Computed values

Task: estimate the DFT-r2SCAN result for rock-salt PbSe.
Answer: volume 29 Å³/atom
When it is measured, the volume is 28.71 Å³/atom (diffraction).

Q: What does Stillinger-Weber (force field) give for Cd<sub>5</sub>HgSe<sub>6</sub> (Cm, #8) (uniaxial strain ε = -1.2% along [100])?
A: The volume is 28 Å³/atom.

Q: What does DFT-r2SCAN give for MgCu2-type ScNi<sub>2</sub>?
A: The volume is 13 Å³/atom.
Measurements on it find a volume of 13.72 Å³/atom (diffraction).

Task: estimate the DFT-PBEsol result for TaNb<sub>3</sub>P<sub>4</sub> (P1, #1) (chemically ordered, Cm).
Answer: volume 16 Å³/atom

Task: estimate the SevenNet-0+D3(BJ) (machine-learned potential) result for Lu4GaNbO10 (Cc).
Answer: volume 14 Å³/atom

Task: estimate the MACE-MPA-0 (machine-learned potential) result for Li3FeN2 (Ibam).
Answer: volume 9 Å³/atom

Task: estimate the DFT (LDA) result for Ta<sub>3</sub>NbO<sub>10</sub> (Pm, #6).
Answer: volume 17 Å³/atom

Q: What does DFT-PBE give for RuPdNi<sub>2</sub>Si<sub>8</sub> (P4/mmm, #123)?
A: The volume is 14 Å³/atom.

Task: estimate the DFT-PBE result for WAg (Pm-3m, #221).
Answer: volume 17 Å³/atom

Task: estimate the DFT-PBE result for Fe<sub>7</sub>Co (C2/m, #12) (uniaxial strain ε = -1.5% along [001]).
Answer: volume 11 Å³/atom

Task: estimate the SevenNet-0 (machine-learned potential) result for Y<sub>4</sub>N<sub>3</sub>F<sub>3</sub> (P2/m, #10).
Answer: volume 15 Å³/atom

Task: estimate the PET-OMat-S (machine-learned potential) result for Ga2PAs (P3m1) (-1% biaxial strain in the (10-10) plane).
Answer: volume 22 Å³/atom